First-principles data

With PBEsol, we obtain for fluorite-type lanthanum dihydride a single-crystal elastic constant C44 of 47.51 GPa, a Poisson's ratio (Hill) of 0.290, a vL (polycrystal) of 4.533 km s⁻¹, a polycrystalline transverse sound velocity of 2.463 km s⁻¹ and a Debye temperature ΘD from the average sound velocity of 334.8 K. Experiment gives it a Debye temperature of 243 K.

Calculations on tetragonal Al2PtIr in No. 123 ((001) plane strained biaxially by +3%, remaining dimensions unchanged) with WC yield a density of states within about 0.2 eV of the Fermi energy of 0.279 states/eV per atom and an average Fermi velocity of 7.524 10⁵ m/s.

Calculations on tetragonal CuS (cupric sulfide) in No. 131 (+0.5% uniaxial strain parallel to [110]) with PBE yield a mean atomic volume of 18 A^3/atom. In the lab, unstrained CuS (P63/mmc) shows a volume of 16.82 Å³/atom (55 K, diffraction).

With PBE, we obtain for CdZnPt2F12 in P-1 (-4.5% biaxial strain in the (001) plane, other dimensions held) a nearest-neighbor distance averaged over all atoms of 1.979 Å, a minimum first-shell distance around Cd of 2.232 Å and a maximum distance from Cd to its first-shell neighbors of 2.241 Å.

Calculations on Cu8O3S in P-42m with MACE-MPA-0+D3(BJ) (machine-learned potential) (remark: doubtful: it relaxed to a cell whose proportions differ from the given one's by over 8%) yield a wavenumber of the lowest-lying optical phonon at the Brillouin zone centre (negative if imaginary) of 18.48 1/cm.

Calculations on rhombohedral GeSb2Se4 in No. 166 (sheared by +3.38% between the [11-20] and [0001] axes) with LDA yield an E_strained − E_unstrained of 3.693 meV atom⁻¹ and a shear stress of 1.457 GPa.

With PBE, we obtain for trigonal CrTiSe2 in No. 164 a density of states within about 0.2 eV of the Fermi energy of 0.630 states/eV per atom, an average Fermi velocity of 2.633 10⁵ m/s, a degree of spin polarisation around EF of -2.71 % and a largest local magnetic moment (spin contribution) of 3.439 Bohr magnetons.

With GFN1-xTB (tight binding), we obtain for a 2D sheet of Pt2SSe3 (both in-plane lattice constants changed by +1.2%) an E_strained − E_unstrained of 2.474 meV atom⁻¹ and an average in-plane stress σ2D (+ tensile, − compressive) of 0.829 N/m.

Calculations on cubic PdHf in No. 221 with r2SCAN yield a density of states within about 0.2 eV of the Fermi energy of 0.848 states/eV per atom and an average Fermi velocity of 5.752 10⁵ m/s.

Calculations on zinc blende ZnS in No. 216 (+1.6% isotropic strain within the (001) plane) with GW (G0W0 from PBE) yield a calculated direct gap Eg,dir of 3.196 eV. In experiments on unstrained ZnS (F-43m), the band gap is 3.7 eV (295 K, optical transmission).

With AM05, we obtain for rhombohedral PtNi in No. 166 a density of states within about 0.2 eV of the Fermi energy of 1.575 states/eV per atom, an average Fermi velocity of 3.214 10⁵ m/s, a degree of spin polarisation around EF of -61.86 % and a largest local magnetic moment (spin contribution) of 0.728 Bohr magnetons. In experiments on Ni0.5Pt0.5 (alloy, Fm-3m), the ordered moment is 0.28 μB (for Ni, magnetic diffuse neutron scattering).

Calculations on monoclinic Sn3In2Ag2Au3 in No. 6 with r2SCAN yield a unit-cell edge length a of 5.817 Å, a unit-cell parameter b of 4.103 Å, a c lattice constant of 9.931 Å, a mass per unit volume of 10.19 g/cc, a nearest-neighbor distance averaged over all atoms of 2.858 Å and a ∠(a, c) of the conventional cell of 106.9 deg.

With rigid-ion Morse (force field), we obtain for Ruddlesden-Popper Sr2TiO4 in I4/mmm (+0.75% biaxial strain in the (100) plane) (remark: without LO-TO splitting) a highest Γ-point phonon frequency of 698 1/cm. Experimentally, unstrained Sr2TiO4 (I4/mmm) has a highest zone-centre phonon of 578 cm⁻¹ (powder, Raman).

Calculations on GaSb (gallium antimonide) (+1.5% isotropic strain within the (110) plane) with revPBE+D3(BJ) yield an E_strained − E_unstrained of 4.137 meV atom⁻¹ and a mean biaxial stress (tension positive) of 1.615 GPa.

Calculations on rock-salt ScN in Fm-3m with optB88-vdW (remark: without LO-TO splitting) yield a highest Γ-point phonon frequency of 291 1/cm. Experiment gives ScN (Fm-3m) a highest zone-centre phonon of 340.7 cm⁻¹ (film, spectroscopic ellipsometry).

Calculations on rhombohedral Zn4CdAu2Fe in No. 166 with PET-OMat-S (machine-learned potential) (remark: without LO-TO splitting) yield a highest Γ-point phonon frequency of 187 1/cm.